r²SCAN+D3(BJ) predicts that ordered SnS1.5Te0.5 (P3m1) has a density of states N(E) averaged over approximately E_F ± 0.4 eV of 0.200 states/eV per atom.
DD-r²SCANH predicts that MoMgF5 (C2/c) (remark: not the ground state) has a calculated largest gap near E_F of 6.656 eV, a calculated energy gap between occupied and unoccupied states of 6.656 eV and a largest single-site spin moment (m_max) of 2.010 Bohr magnetons.
SevenNet-l3i5 (machine-learned potential) predicts that Tb2O2Te (I4/mmm) has an atomic volume of 19.6 Å³ per atom. As measured, it has a volume of 19.32 Å³/atom (diffraction).
DFT (PBEsol) gives Sr substituting for Ba in BaSn2Ge2 (I4/mmm) (1 in 5) a substitution energy E_sub of 0.50 eV.
r2SCAN meta-GGA gives the (111) surface of AuGa2 (Fm-3m) (3.5 Å film) a density of states N(E) averaged over approximately E_F ± 0.2 eV of 0.355 states/eV per atom.
MS-B86bl gives a free-standing 2D crystal of W2S2SeTe (Cm) (2 layers) a m_e* of 0.43 m0.
HSE06 hybrid DFT predicts that a neutral Ir antisite on the Bi site in BiIrO4 (P-1) (36-atom cell, from the pure elements) (remark: doubtful: it includes the strain energy of another functional's geometry) has a formation enthalpy of 2.94 eV.
DFT (PBEsol) gives a neutral Pd-site vacancy in PdBaP (P-6m2) (24-atom cell, from the pure elements) a formation enthalpy of 1.40 eV.
DFT-LDA predicts that PNF2 (Cmc21) has a calculated largest gap near E_F of 5.917 eV and a calculated energy gap between occupied and unoccupied states of 5.917 eV.
r²SCAN+D3(BJ)-ATM predicts that a H atom occupying an O lattice site in SnSc3O (Pm-3m) (1 in 8) has a density of states N(E) averaged over approximately E_F ± 0.4 eV of 0.838 states/eV per atom.
HSE06 hybrid DFT predicts that In substituting for Ge in BeAg2GeS4 (I-4) (1 in 4) (remark: doubtful: it includes the strain energy of another functional's geometry) has a substitution energy E_sub of 0.84 eV.
r2SCAN meta-GGA gives Pt4RhV5(110) surface (P4/mmm) (7.6 Å film) a γ_surf of 2.87 J/m^2.
DFT (PBEsol) predicts that a Li atom occupying a Mg lattice site (site 1 of 2) in Rh4FeZrMg2 (P4/mmm) (1 in 8) has a density of states N(E) averaged over approximately E_F ± 0.4 eV of 0.427 states/eV per atom, a spin polarization near the Fermi level of 6.97 %, a net spin magnetisation per cell of 16.68 Bohr magnetons and a largest single-site spin moment (m_max) of 3.215 Bohr magnetons.
HSE06@PBE predicts that a free-standing 2D crystal of ordered In0.5Ga0.5S (P63mc) (2 layers) (remark: doubtful) has an electron affinity (EA) of 4.54 eV.
PET-OMat-S (machine-learned potential) predicts that Ca7Ba2 (P-31m) has an isotropic shear modulus μ (Hill approximation) of 5.67 GPa, an aggregate Young's modulus Y (VRH) of 14.95 GPa, an elastic stiffness coefficient c11 of 25.83 GPa, an elastic stiffness coefficient c12 of 9.17 GPa, an elastic stiffness coefficient c13 of 5.64 GPa and an elastic stiffness coefficient c33 of 30.32 GPa.
HSE06 hybrid DFT gives a Hg atom occupying an Ag lattice site in BiAgF5 (C2/c) (1 in 4) a substitution energy E_sub of -1.16 eV.
DFT (PBEsol) predicts that a neutral As antisite on the Sb site (site 3 of 4) in Al3Ga5As4Sb4 (Cm) (32-atom cell, from the pure elements) has a formation enthalpy of -0.55 eV.
PBEsol+SOC predicts that PuGe3 (Pm-3m) (remark: not the ground state) has a density of states N(E) averaged over approximately E_F ± 0.4 eV of 1.240 states/eV per atom, a largest single-site spin moment (m_max) of 4.064 Bohr magnetons and a largest orbital moment magnitude on any atom of 1.953 Bohr magnetons.
HSE06 hybrid DFT predicts that a neutral P-site vacancy (site 3 of 6) in Al7P6As (R3m) (56-atom cell) (remark: doubtful) has a calculated largest gap near E_F of 0.738 eV, a net spin magnetisation per cell of 0.500 Bohr magnetons and a largest single-site spin moment (m_max) of 0.049 Bohr magnetons.
SOGGA predicts that Hf2SiGeO8 (I-4m2) has an elastic stiffness coefficient c44 of 98.45 GPa, a Voigt-Reuss-Hill Poisson ratio ν_VRH of 0.308, a longitudinal sound velocity v_l (polycrystalline) of 7.017 km/s, a v_t (polycrystal) of 3.699 km/s and a θ_D^el of 552.8 K.
HISS predicts that a Ni atom occupying a Fe lattice site in Sn4Pt2Fe (P-1) (1 in 4) has a density of states N(E) averaged over approximately E_F ± 0.4 eV of 0.248 states/eV per atom, a spin polarization near the Fermi level of 1.46 %, a net spin magnetisation per cell of 2.669 Bohr magnetons and a largest single-site spin moment (m_max) of 3.148 Bohr magnetons.
WC predicts that Mg2CdS2Se (Cm) has an atomic volume of 24.8 Å³ per atom.
PET-OMat-S+D3(BJ) (machine-learned potential) predicts that a Sn atom occupying a Ga lattice site in GaY3S6 (Cmc21) (1 in 4) has a substitution energy E_sub of 1.28 eV.
DFT (PBEsol) predicts that a neutral Hf-site vacancy in Cu2TiHfGe4 (P4mm) (32-atom cell) has a density of states N(E) averaged over approximately E_F ± 0.4 eV of 0.425 states/eV per atom.